Computed values

- AcPt2Si2 (space group P4/nmm), (201) surface: r2SCAN meta-GGA vacuum work function 4.0 eV
- CaYSi$_2$ (120) (space group Pmn2$_1$): r2SCAN meta-GGA surface formation energy 0.9 J/m2
- beta-TaON (space group P21/c): r2SCAN meta-GGA modulus of rigidity 142 GPa, modulus of elasticity 366 GPa
- H–Si–Si(O)(O)–NH2 dimers: VASP (PBE, initial state) O 1s BE shift -0.05 eV, Si 2p chemical shift for the left atom -0.04 eV, ΔBE(Si 2p, right atom) 1.37 eV
- CN|Si1Ge1|F with 15×10¹² electrons per cm²: our DFT code (LDA, rigid bands) electric-field-induced band gap shift -31 meV
- SrRuSi (001) (space group P4/nmm): GGA-PBE vacuum work function 2.5 eV
- Ni5Ga3Al2 (space group R-3m): r2SCAN meta-GGA net magnetic moment μ 0.0 μB/atom
- sodium-doped SnSe with a dopant concentration of 10^18.7 cm⁻³, grown at 520 °C and anion share 1: our DFT code (r2SCAN) log10 of the hole concentration in cm⁻³ 20.06, thermal ionisation energy of the acceptor 0.00104 eV, chemical-potential supersaturation -0.370 eV
- CsBaBr3 (space group Pnma): r2SCAN+rVV10 cell volume per atom 44 Å³/atom
- BaIn$_2$O$_4$ (space group P2/c): r2SCAN meta-GGA heat of formation -2.1 eV/atom
- CsLa2Th2Ni4 (space group Immm), (010) surface, no spin: r2SCAN+rVV10 vacuum work function 1.9 eV
- BaOs$_2$P$_2$ (space group I4/mmm): GGA-PBE heat of formation -0.7 eV/atom
- AlGaN of 33% aluminum composition grown at 1200 °C and Δμ(N) = −1 eV with 10^19.5 silicon atoms per cm³: VASP (PBEsol, Makov-Payne) log10 electron carrier concentration (cm^-3) 19.50, log10 of the total cation vacancy concentration (free and bound) in cm⁻³ 12.06, donor chemical potential relative to saturation -0.384 eV
- K$_3$Au$_3$As$_2$ (0001) (space group R-3m): HSE06, with the vacuum from r2SCAN+rVV10 ionization energy (HSE06) 2.77 eV, HSE06 electron affinity 1.38 eV
- CaIF (space group P4/nmm): r2SCAN+rVV10 hole self-trapping energy 0.43 eV, depth of the in-gap state of the self-trapped hole 1.40 eV
- Nb$_3$GaN (130) (space group Cmcm): PET-MAD MLIP transition-state energy for N$_2$ dissociation on MLIP-relaxed structures -0.41 eV, machine learning force field (MLFF) energy of nondissociative N$_2$ adsorption at MLFF-relaxed geometries -1.39 eV, E$_{ads}$(dissociated N$_2$, adjacent fragments, MLIP//MLIP) -3.13 eV
- Na/Pb co-doped SnSe (Na: 10^18.52 cm⁻³, Pb: 10^18.4 cm⁻³, growth temperature: 400 °C, anion share: 1): our DFT code (r2SCAN) log10 of the hole concentration in cm⁻³ 19.74, thermal ionisation energy of the acceptor 0.00104 eV, base-10 logarithm of the compensating charge per cubic centimeter 12.27, base-10 logarithm of the equilibrium solubility in cm⁻³ 20.18, chemical-potential supersaturation -0.317 eV
- PbAcI (space group P-3m1): r2SCAN+rVV10 net magnetic moment μ 0.0 μB/atom
- KSiBO$_4$ (space group P-6): HSE06 hybrid DFT calculated lowest direct bandgap 7.00 eV
- VON (space group P4/nmm): r2SCAN+D4 cell volume per atom 12 Å³/atom
- high-k/metal gate stack of HfN, 1.8 nm HfO$_2$ and 0.7 nm interfacial SiO$_2$ with 2 Al at the cap plane, 3 atom(s) missing from the O plane and 4 missing from the contact plane: PBEsol interface line-up with HSE06 oxide band edges EWF 4.72 eV
- La$_2$YRh$_2$ (01-12) (space group R-3): r2SCAN+rVV10 surface formation energy 1.2 J/m2
- BaRu$_2$Ge$_2$ (space group I4/mmm): GGA-PBE volumetric mass density 7.49 g/cc, energy relative to the most stable decomposition products 20 meV atom⁻¹, cohesive energy of the solid 5.01 eV/atom, density of states at the Fermi energy 0.40 per eV per atom
- SiC: 4H-SiC with 1 B, 2 C and 1 O added, and 1 Si removed, in charge state −1, structure 46358a: our DFT code (PBEsol) energy change from the start -0.60 eV
- 20 nm of silicon doped with phosphorus to 1×10²¹ cm⁻³ over a background boron concentration of 1×10¹⁸ cm⁻³ following a 0.0015 s anneal at 1190 °C: r2SCAN solubility by mass action in a pair-diffusion simulation active dopant conc. (surface) 28.5 10¹⁹ cm⁻³
- LiTmS$_2$ (space group R-3m), face: (0 0 1): r2SCAN meta-GGA contribution of {001} to the surface area of the equilibrium crystal shape (ECS) 22 %
- dilute Hf in Cu (400 °C, −0.5 GPa): GGA-PBEsol (remark: positive pressure is hydrostatic tension) activation barrier for impurity exchange with a neighbouring vacancy 0.270 eV, solute-induced relaxation volume 10.5 Å3, jump attempt frequency 3.18 THz
- Y$_6$Ag$_4$Hg$_3$O$_{14}$ (space group P6$_3$/m), calcium at the yttrium position (Ca$_{\mathrm{Y}}$): r2SCAN, against HSE06's band edges E$_A$ − E$_V$ of the dopant 0.77 eV, deepest defect transition level, from the nearer of the VBM and CBM 0.77 eV
- PbF4 (space group I41/amd): optB86b-vdW cell volume per atom 14 Å³/atom [measured: PbF4 (I4/mmm): volume = 14.48 Å³/atom (diffraction)]
- Y$_2$Pd$_6$H (space group Fm-3m): r2SCAN meta-GGA volumetric mass density 9.77 g/cc, cohesive energy of the solid 4.73 eV/atom, density of states at the Fermi energy 0.157 per eV per atom
- MoIrP (space group Pnma): r2SCAN meta-GGA calculated VBM–CBM gap 0.0 eV
- 4H-SiC, doped with 10^19.55 cm⁻³ Ga, grown at 1900 °C with anion share 1: VASP (PBEsol with hybrid band edges) log10 of the hole concentration in cm⁻³ 15.70, base-10 logarithm of the compensating charge per cubic centimeter 16.96, chemical-potential supersaturation 0.422 eV